DFT results

As measured, FeNbO4 (alloy, Pbcn) has a band gap of 2.08 eV (photoelectrochemical spectral response). We ran HSE06 on FeNbO4 (Pnc2) (remark: not the ground state) and found that its calculated E_gap is 3.16 eV.